Simulation summary

LiCuHgSiS₄ (I4̄) was studied in LDA, where its volume equals 18.9 Å³/atom.

NiAs-type niobium monosulfide was studied in HSEsol, where its volume equals 14.9 Å³/atom. As measured, NbS (P63/mmc) has a volume of 15.42 Å³/atom (diffraction).